RbCaF3 in Pm-3m by DFT (r2SCAN) → bulk modulus 55 GPa; vs measured: bulk modulus = 50 GPa (295 K, high-pressure neutron powder diffraction)
Co2VO4 in P41 by r2SCAN+U → net magnetization 0.14 μB per atom; vs measured: Co2VO4 (spinel, Fd-3m): saturation moment per atom = 0.03 μB (4 K)
NpPd2Si2 in I4/mmm by DFT (PBE) → net magnetization 0.00 μB per atom
K2Mo4O11 in Cc by r2SCAN+U → ρ 5.06 g/cm3
Zr5Zn3 in P6_3/mcm by DFT (PBE) → ρ 6.80 g/cm3, decomposition energy (negative if stable) 45 meV/atom, cohesive energy 4.46 eV/atom, electronic DOS g(EF) 1.16 per eV per atom
Tl4SiO4 in P-3 by DFT (r2SCAN) → mean atomic volume 20.8 A^3/atom
Mg2AlCr3O8 in R-3m by r2SCAN+U → ρ 4.20 g/cm3, decomposition energy (negative if stable) 0 meV/atom
Li2BeC in P63/mmc by r2SCAN+rVV10 → mean atomic volume 8.2 A^3/atom
L12 ZrAl3 in Pm-3m by DFT (r2SCAN) → mean atomic volume 17.1 A^3/atom; vs measured: ZrAl3 (I4/mmm): volume = 17.26 Å³/atom (diffraction)
KLaTc2O6 in Pmma by DFT (r2SCAN) → ΔHf -2.33 eV/atom
Sc2RhSi2 in C2/c by DFT (r2SCAN) → ρ 4.94 g/cm3, decomposition energy (negative if stable) 73 meV/atom, cohesive energy 5.55 eV/atom, electronic DOS g(EF) 0.74 per eV per atom
double perovskite La2CoIrO6 by r2SCAN+U → shear modulus 43 GPa, Young modulus 120 GPa
ZnFe3O6 in R3, transition: Curie by r2SCAN linear response, mean field → mean-field Curie temperature from linear-response theory 1103 K
Be4P2Se in I-4m2 by diffusion Monte Carlo on cohesion (with LDA's fixed nodes) → cohesive energy E_coh from diffusion quantum Monte Carlo 3.76 eV/atom
Sr2CoSbO6 in P-1 by r2SCAN+rVV10 → ΔHf -2.30 eV/atom
CrSbF8 in C2/c by r2SCAN+U → mean atomic volume 17.2 A^3/atom
P2BrCl7 in P2_1 by DFT (r2SCAN) → mean atomic volume 29.7 A^3/atom
K2Cu4Te3 in P-62m by r2SCAN+rVV10 → ρ 4.60 g/cm3, cohesive energy 3.24 eV/atom
TlNbO3 in P4mm by r2SCANh → calculated bandgap energy 2.66 eV
lautite (CuAsS) by DFT (r2SCAN) → ρ 4.90 g/cm3, decomposition energy (negative if stable) -24 meV/atom, cohesive energy 3.48 eV/atom, electronic DOS g(EF) 0.02 per eV per atom; vs measured: CuAsS (lautite, Pna21): density = 4.9 g/cm³
CsO3 in P21/c by DFT (r2SCAN) → ρ 3.67 g/cm3, decomposition energy (negative if stable) 50 meV/atom, cohesive energy 2.98 eV/atom
NaNiZr2F11 in C2/m by DFT (PBE) → maximum magnetic moment on an individual atom 1.69 μB, μ_0M_s 0.00 T, energy by which FM order is favored over the best competing order -2 meV per magnetic atom
MgGeP2 in Pna21 by r2SCAN+rVV10 → calculated dE_g/d ln V -0.43 eV, dE_g/dP 6.0 meV per GPa, calculated hydrostatic deformation potential of the lowest direct gap (dE_g^dir/dlnV) -0.83 eV
KLiMoO4 in Cc by an optimally tuned hybrid (PBE-based, with a spin-orbit correction) → calculated optimally tuned hybrid-functional separation between the lowest direct gap and the fundamental gap 0.01 eV
Tl2TeI2Br4 in I4/m by HSEsol → net magnetization 0.00 μB per atom
YCo2 in P6/mmm, no spin by DFT (r2SCAN) → mean atomic volume 16.8 A^3/atom; vs measured: YCo2 (Fd-3m): volume = 15.65 Å³/atom (diffraction)
RbKNaAs in F-43m by DFT (r2SCAN) → net magnetization 0.00 μB per atom
CuFeCl6 in R3, element: Li by r2SCAN+rVV10 → mean binding energy of lithium atoms occupying interstitial voids 4.18 eV/atom, average Li insertion potential vs. Li metal 4.18 V, volumetric swelling on lithium uptake 5.0 %, number of Li atoms inserted per formula unit 1, E_hull of the Li-filled phase (that phase excluded from the hull) 11 meV/atom
Sc2MgGa2 in P4/mbm by DFT (PBE) → mean atomic volume 20.1 A^3/atom; vs measured: volume = 20.07 Å³/atom (293 K, diffraction)
P2O2F4 in P1 by r2SCAN+D4 → ρ 2.37 g/cm3, decomposition energy (negative if stable) 46 meV/atom
Ag2GeS3 in Cmc2_1 by DD-RSH-CAM with spin-orbit coupling → calculated bandgap energy 2.05 eV; vs measured: optical gap = 2.04 eV (extrapolated as for an indirect gap, at an unstated temperature, by diffuse reflectance, on a polycrystalline sample)
LiPd4P2 in Cmmm by r2SCAN+rVV10 → ρ 7.78 g/cm3, cohesive energy 4.35 eV/atom, electronic DOS g(EF) 0.326 per eV per atom